CoAg3 (space group Pmm2), uniaxially strained by -3% along [100] by PBEsol => lattice constant a 2.647 Å, unit-cell parameter b 4.603 Å, cell length c 4.941 Å, density ρ 10.55 g/cm³, avg. NN distance r_NN 2.647 Å, minimum first-shell coordination distance d_min of Co 2.647 Å
Co3Ge2 (space group P-6m2) by PBEsol => lattice constant a 3.883 Å, cell length c 4.803 Å, density ρ 8.527 g/cm³, avg. NN distance r_NN 2.308 Å, minimum first-shell coordination distance d_min of Co 2.242 Å, first-shell Co bond distance (max.) 2.561 Å
Co2PtNi2 (space group R-3m), under biaxial strain of +1.6% in the (0001) plane by PBEsol => lattice constant a 2.612 Å, cell length c 30.24 Å, density ρ 12.00 g/cm³, avg. NN distance r_NN 2.461 Å, minimum first-shell coordination distance d_min of Pt 2.612 Å, first-shell Pt bond distance (max.) 2.634 Å
KIn2CSb (space group P4mm), under biaxial strain of +1.5% in the (001) plane by r²SCAN => lattice constant a 4.673 Å, cell length c 6.534 Å, density ρ 4.685 g/cm³, avg. NN distance r_NN 2.607 Å, minimum first-shell coordination distance d_min of In 2.364 Å, first-shell In bond distance (max.) 2.364 Å
ordered Ba0.5Sr0.5Si2 (space group I-4m2), under biaxial strain of -0.75% in the (001) plane by PBEsol => lattice constant a 4.463 Å, cell length c 13.96 Å, density ρ 4.028 g/cm³, avg. NN distance r_NN 2.633 Å, minimum first-shell coordination distance d_min of Si 2.310 Å, first-shell Si bond distance (max.) 2.510 Å
Au2CoSn (space group C2/m), 0.5 GPa by PBEsol => lattice constant a 4.463 Å, unit-cell parameter b 4.468 Å, cell length c 6.893 Å, density ρ 13.81 g/cm³, avg. NN distance r_NN 2.741 Å, mean distance d_avg of the 8 nearest atoms from the Co site 2.655 Å
InGaScAlO6 (space group Cm) by PBE => lattice constant a 12.89 Å, unit-cell parameter b 3.225 Å, cell length c 6.060 Å, density ρ 4.777 g/cm³, avg. NN distance r_NN 1.912 Å, conventional unit cell angle β 103.4 deg
Ru2Co3Si10 (space group R-3m) by PBEsol => lattice constant a 3.762 Å, cell length c 49.12 Å, density ρ 5.459 g/cm³, avg. NN distance r_NN 2.324 Å
PbSrTi2O6 (space group P4mm), uniaxially strained by +3% along [110] by PBE => lattice constant a 3.979 Å, cell length c 7.992 Å, density ρ 6.389 g/cm³, avg. NN distance r_NN 2.065 Å, minimum first-shell coordination distance d_min of Ti 1.819 Å, first-shell Ti bond distance (max.) 2.000 Å
K2TeOF4 (space group Cmcm) by r²SCAN => lattice constant a 6.247 Å, unit-cell parameter b 13.40 Å, cell length c 6.624 Å, density ρ 3.568 g/cm³, avg. NN distance r_NN 2.169 Å, minimum first-shell coordination distance d_min of Te 1.795 Å; vs measured: a = 6.3, b = 13.989, c = 6.517 Å (diffraction, on the paper's own axes)
Li13Sn5 (space group P-3m1), 3 GPa by r²SCAN => lattice constant a 4.554 Å, cell length c 16.61 Å, density ρ 3.806 g/cm³, avg. NN distance r_NN 2.722 Å, minimum first-shell coordination distance d_min of Li 2.686 Å, first-shell Li bond distance (max.) 3.313 Å; vs measured: Li13Sn5 (P-3m1) at ambient pressure: density = 3.46 g/cm³; Li13Sn5 (trigonal, P-3m1) at ambient pressure: a = 4.7, c = 17.12 Å
ordered In0.4Ga0.6As (space group R3m), under biaxial strain of +1% in the (0001) plane by PBE => lattice constant a 4.235 Å, cell length c 51.19 Å, density ρ 5.096 g/cm³, avg. NN distance r_NN 2.542 Å, minimum first-shell coordination distance d_min of In 2.630 Å, first-shell In bond distance (max.) 2.676 Å
YVO4 (space group I41/amd), uniaxially strained by +1.5% along [110] by PBEsol => lattice constant a 7.121 Å, cell length c 6.240 Å, density ρ 4.280 g/cm³, avg. NN distance r_NN 1.807 Å, minimum first-shell coordination distance d_min of V 1.710 Å, first-shell V bond distance (max.) 1.710 Å; vs measured: unstrained YVO4 (I41/amd): a = 7.116, c = 6.287 Å (powder XRD); unstrained YVO4 (zircon, I41/amd): density = 4.23 g/cm³ (single crystal)
LaSb2 (space group Cmcm), under biaxial strain of -0.5% in the (001) plane by PBEsol => lattice constant a 4.449 Å, unit-cell parameter b 17.13 Å, cell length c 4.445 Å, density ρ 7.500 g/cm³, avg. NN distance r_NN 3.158 Å, minimum first-shell coordination distance d_min of La 3.221 Å
α-quartz SiO2 (space group P3121), +2% uniaxial strain along [0001] by PBEsol => lattice constant a 4.953 Å, cell length c 5.562 Å, density ρ 2.534 g/cm³, avg. NN distance r_NN 1.621 Å, minimum first-shell coordination distance d_min of Si 1.621 Å, first-shell Si bond distance (max.) 1.625 Å; vs measured: unstrained SiO2 (low quartz (trigonal), P3121): a = 4.91, c = 5.4 Å (low-temperature form, called beta in source); unstrained SiO2 (β-quartz (low-temperature form, trigonal), P3121): density = 2.65 g/cm³ (293 K)
BaFe2HfO6 (space group R3), under biaxial strain of -3.6% in the (0001) plane by PBEsol => lattice constant a 5.221 Å, cell length c 14.73 Å, density ρ 7.499 g/cm³, avg. NN distance r_NN 2.003 Å, minimum first-shell coordination distance d_min of Ba 2.568 Å, first-shell Ba bond distance (max.) 2.734 Å